First-principles data

NaCa2Cl5 (space group Cmcm) by HSE06 → theoretical electronic band gap 6.6 eV
CdAu2SiSeS3 (space group Cm) by HSE06 → theoretical electronic band gap 1.5 eV
Ti3Zn2Al2 (space group I4/mmm) by r2SCAN → theoretical electronic band gap 0.0 eV
CsAlS2 (space group C2/c) by HSE06 → theoretical electronic band gap 4.5 eV
MgCdGe2As4 (space group I-4) by HSE06 → theoretical electronic band gap 1.1 eV
Na2Zn2O3 (space group P4_32_12) by HSE06 → theoretical electronic band gap 2.9 eV
Bi3InSe6 (space group R3m) by HSE06 → theoretical electronic band gap 1.0 eV; vs measured: Bi1.5In0.5Se3 (alloy, R-3m): band gap 0.6 eV (film, optical)
Sr2ZnMoO6 (space group Fm-3m), no spin by r2SCAN → theoretical electronic band gap 2.4 eV; vs measured: Sr2ZnMoO6 (I4/m): band gap 2.7 eV (powder, diffuse reflectance)